Calculated properties

Cs4RhO4 in No. 87
functional: PBEsol
remark: not the ground state
formation energy: -1.2 eV per atom

IrCo7Ni2(100) surface in No. 12, 6.2 Å film
functional: PBEsol
average nearest-neighbor distance: 2.394 Å
extent of the slab's atomic coordinates along the surface normal: 4.874 Å
shortest nearest-neighbor distance: 2.370 Å

Ca2Pd2Sn3Ge in No. 8
functional: SOGGA
remark: doubtful: it includes the strain energy of another functional's geometry
formation energy: -0.7 eV per atom

Si(100) surface in No. 12, 12.0 Å film, hydrogen-capped
functional: HSE06
theoretical direct gap Eg,dir: 1.612 eV
E_surf with the bulk solid and H2 molecules as reference states: 0.021 J/m2
measured: bulk Si (Fd-3m): smallest direct gap = 3.5 eV (298 K, at zone centre)

V4AgGaC2 in P-6m2, P substituting for C, 1 in 8
functional: r2SCAN
density of electronic states g(E) within roughly 0.4 eV on either side of the Fermi level: 0.638 states/eV per atom

Sb2Se5 in No. 12
functional: SCAN+rVV10
formation energy: -0.1 eV per atom

TiWSi4 in C2/m, (100) surface, 13.6 Å film
functional: r2SCAN
theoretical electronic band gap: 0.0 eV

Pb5SSe2Te2 in Cm
functional: HSE06
remark: doubtful: the k-mesh, or the interpolation on it, may be too coarse
theoretical largest gap near EF: 1.231 eV
theoretical energy gap between occupied and unoccupied states: 1.231 eV

NiFe(100) surface in No. 129, 4.9 Å film
functional: PBEsol
E_vac − EF: 4.5 eV

Co2AgCu2Al5 in Cm, (010) surface, 4.0 Å film
functional: HSE12s
E_vac − EF: 4.3 eV

BeZnS2(010) surface in No. 31, 21.7 Å film
functional: HSE12s
theoretical electronic band gap: 3.9 eV

Cd2GeSe4 in No. 121
functional: r2SCAN
formation energy: -0.6 eV per atom

IrGaAl4 in No. 141
functional: r²SCAN+rVV10+SOC
remark: doubtful: it includes the strain energy of another functional's geometry
formation energy: -0.5 eV per atom

NaC2O2 in No. 14, neutral Na vacancy defect (VNa), 40-atom cell, from the pure elements
functional: PBEsol
defect formation enthalpy ΔHf: 3.4 eV

CsAgPSe3 in P21/c
functional: N12-SX
theoretical largest gap near EF: 2.532 eV
theoretical energy gap between occupied and unoccupied states: 2.532 eV
measured: band gap = 2.55 eV (powder, 295 K, diffuse reflectance)

BaAu2Al3(110) surface in No. 12, 4.2 Å film
functional: r2SCAN
average nearest-neighbor distance: 2.618 Å
extent of the slab's atomic coordinates along the surface normal: 3.466 Å
shortest nearest-neighbor distance: 2.468 Å

InAl3P2Sb2 in No. 35, neutral Sb antisite on the In site (SbIn), 32-atom cell, from the pure elements
functional: PET-OMat-S+D3(BJ) (machine-learned potential)
defect formation enthalpy ΔHf: 1.3 eV

CaInF6, (001)-oriented film, about 13 Å thick, with Cl for the outermost F
functional: r2SCAN
E_vac − EF: 8.7 eV

Ag2Al3 in No. 166, neutral Ag vacancy defect (VAg), 35-atom cell
functional: r2SCAN
mean radial shift ⟨Δr⟩ of the defect's first neighbours (negative if inward): -0.049 Å
maximum host-atom displacement: 0.082 Å

Rh2Co3 in R-3m, (11-20) surface, 10.3 Å film
functional: optPBE-vdW
density of electronic states g(E) within roughly 0.2 eV on either side of the Fermi level: 1.378 states/eV per atom
spin polarisation in the vicinity of the Fermi level: -36.52 %
maximum atom-resolved spin moment: 1.950 μ_B

NaLiSiH6 in No. 149, neutral H vacancy defect (VH), 72-atom cell
functional: HSE06
theoretical largest gap near EF: 2.349 eV
theoretical energy gap between occupied and unoccupied states: 0.923 eV
net spin magnetic moment per cell: 1 μ_B
maximum atom-resolved spin moment: 0.047 μ_B

FeZn in P4/mmm, (101) surface, 10.5 Å film
functional: r2SCAN
remark: doubtful: it includes the strain energy of another functional's geometry
surface formation energy: 1.7 J/m2

Nb2MoWO10 in No. 115
functional: HSE06
remark: doubtful: it includes the strain energy of another functional's geometry
formation energy: -2.3 eV per atom

In4AlP4Sb in I-4m2, Se substituting for P (next to 4 In), 1 in 12
functional: r2SCAN
substitution energy: 0.4 eV